Calculated properties

Compound & Space group & Case & expt. & Method & Remark & Result \\
\hline
BaCdSn2 & Amm2 & - & - & LAK & doubtful: it includes the strain energy of another functional's geometry & formation energy from the elements -0.18 eV atom⁻¹ \\
TiCl3 & - & sheet & - & GGA-PBE & - & E_vac − EF 5.20 eV \\
LuLaRu6Si4 & P6/mmm & - & - & PET-OMAD-S (machine-learned potential) & - & average volume per atom 15.9 Å^3/atom \\
elpasolite cesium sodium yttrium fluoride & Fm-3m & - & - & r²SCAN & - & average volume per atom 18.4 Å^3/atom \\
rock salt yttrium nitride & - & - & band gap 1.5 eV & optB86b-vdW & - & theoretical band gap 0.18 eV \\
YbScSi2 & Amm2 & - & - & GGA-PBE & - & Hill shear modulus 50.83 GPa; E_VRH 124.2 GPa; Hill-averaged Poisson ratio 0.222; longitudinal sound speed in the polycrystalline material 5.061 km s⁻¹; transverse wave speed cT in a polycrystalline solid 3.026 km s⁻¹; ΘD (elastic) 364.2 K \\
wurtzite boron arsenide & P6_3mc & under biaxial strain of -1% in the (0001) plane & unstrained BAs (F-43m): volume 13.63 Å³/atom (diffraction) & GGA-PBE & - & average volume per atom 13.7 Å^3/atom \\
Mg4VN4 & P-43m & +2.4% biaxial strain in the (110) plane & - & optB88-vdW & - & net magnetization 0.11 μ_B/atom \\
MgVO3 & Cmcm & - & - & vdW-DF & doubtful & average electron effective mass 2.36 m_0 \\
SnO2 & P63mc & +3% biaxial strain in the (0001) plane & unstrained SnO2 (P42/mnm): volume 11.92 Å³/atom (diffraction) & CHGNet 0.3.0+D3(BJ) (machine-learned potential) & - & average volume per atom 13.1 Å^3/atom \\
SnSSe & C2/m & ε_[010] = -1%, uniaxial & SnSSe (alloy, P-3m1): band gap 1.59 eV (nanostructure, diffuse reflectance) & PBE0@PBE & - & theoretical band gap 1.98 eV \\
CrZr2CN2 & P3m1 & at 6 GPa & - & PET-OMat-S (machine-learned potential) & - & average volume per atom 10.9 Å^3/atom \\
TiNb5C5 & Cm & - & - & GGA-PBE & - & formation energy from the elements -0.75 eV atom⁻¹ \\
CrB-type zirconium monosilicide & - & under biaxial strain of -1.5% in the (010) plane & unstrained ZrSi (Cmcm): volume 17.49 Å³/atom (diffraction) & DFT-LDA & - & average volume per atom 16.5 Å^3/atom \\
Sr3HfMn2O9 & P-3m1 & - & - & r²SCAN & - & maximum spin magnetic moment on a single atom 2.810 Bohr magnetons \\
Bi3TiTe6 & - & isolated sheet & - & r²SCAN+rVV10 & - & maximum spin magnetic moment on a single atom 0.885 Bohr magnetons \\